| compound | symmetry | system | method | volume [Å³/atom] | experiment |
|---|---|---|---|---|---|
| BaLaO | P4/nmm | - | r²SCAN | 39.2 | - |
| Hf8RuTe6 | Pmmn, #59 | - | r²SCAN | 25.3 | - |
| Nb5C2 | C2/c, #15 | - | LDA | 14.2 | - |
| Ta5Se2 | I4/mmm, #139 | - | r²SCAN+rVV10 | 18.8 | - |
| ordered Hg0.5Cd0.5O | C2/m, #12 | - | r²SCAN+rVV10 | 15.0 | volume 15.04 Å³/atom (diffraction) |
| HgBe2S3 | Fdd2 | - | r²SCAN+rVV10 | 17.4 | - |
| Co3Sn4 | C2/m, #12 | - | r²SCAN | 17.9 | - |
| ScPd6Cu | Fm-3m | - | r²SCAN | 15.0 | - |
| Mg2CdTe3 | Cc, #9 | - | r²SCAN | 34.2 | - |
| Ba2Ag5Al5 | Amm2, #38 | - | r²SCAN | 22.1 | - |
| Pb3TiO6 | C2/m, #12 | - | r²SCAN+rVV10 | 13.4 | - |
| fcc praseodymium | Fm-3m, #225 | - | r²SCAN | 36.7 | volume 34.37 Å³/atom (diffraction) |
| Ga3Re(NO2)4(NO3)16 | P1, #1 | - | r²SCAN+rVV10 | 12.3 | - |
| La2Au5Sn3 | P-4m2, #115 | - | r²SCAN | 23.8 | - |
| K6Zn4O6(O2) | P-1 | - | r²SCAN | 18.3 | - |
| BaTiGe3O9 | P-6c2, #188 | - | r²SCAN | 14.7 | - |
| RaZrO3 | Pm-3m, #221 | - | HSE06 | 15.1 | - |
| Sc2WRu3 | Cmmm | - | r²SCAN | 15.8 | - |
| ordered Bi2Te2.5S0.5 | R-3m, #166 | - | r²SCAN+rVV10 | 33.6 | - |
| Tb2Ir2Pb | C2/c, #15 | - | r²SCAN | 22.1 | - |
| Hg16Cd15PdO16Se16 | P1 | - | r²SCAN | 21.3 | - |
| MgCd2Se3 | Cmc2_1, #36 | - | r²SCAN | 28.0 | - |
| ikunolite (Bi4S3) | - | - | optB86b-vdW | 28.2 | volume 27.83 Å³/atom (diffraction) |
| VCr3Ga2C2 | P3m1, #156 | spin-paired calculation | r²SCAN | 11.1 | - |
| calcium metaborate-I | - | - | r²SCAN | 11.0 | volume 10.98 Å³/atom (diffraction) |
| Hf2ZrC3 | P-3m1, #164 | - | r²SCAN | 12.7 | - |
| Y3Ag4Al4 | Immm, #71 | - | r²SCAN | 20.8 | - |
| NbFeB3 | Cmcm, #63 | - | r²SCAN | 8.8 | - |
| CuZnPdO4 | Imma, #74 | - | r²SCAN | 10.9 | - |
| YMnSi | Pnma, #62 | - | r²SCAN | 19.2 | - |
| InMoO4 | Cmmm | - | r²SCAN | 12.0 | - |
| Ca3Ga3N5 | P-1, #2 | - | r²SCAN | 13.8 | - |